PET-MAD-S 1.6+D3(BJ) (machine-learned potential) gives white P (P-1, #2) (at a pressure of 1 GPa) (remark: without LO-TO splitting) a highest zone-center phonon of 625 cm⁻¹. Experimentally, P (orthorhombic A17 black phosphorus, Cmce) at ambient pressure has a highest zone-centre phonon of 467 cm⁻¹ (Raman).
PBEsol+D3 predicts that B2NP (Pmn2_1, #31) (uniaxial [010] strain of -0.75%) has a volume of 9 Å³ per atom.